C3H5N5 (P21/c): calculated and measured properties

Volume
- calculated, HSE06+D3(BJ): 9.065 Å³/atom
- calculated, r2SCAN+rVV10: 8.44 Å³/atom
- calculated, r2SCAN+D3(BJ): 8.75 Å³/atom
- calculated, PET-OMat-S+D3(BJ) (machine-learned potential): 8.873 Å³/atom
- calculated, rVV10: 8.767 Å³/atom
- measured: 9.31 Å³/atom (295 K, diffraction)
- measured: 9.01 Å³/atom (298 K, diffraction)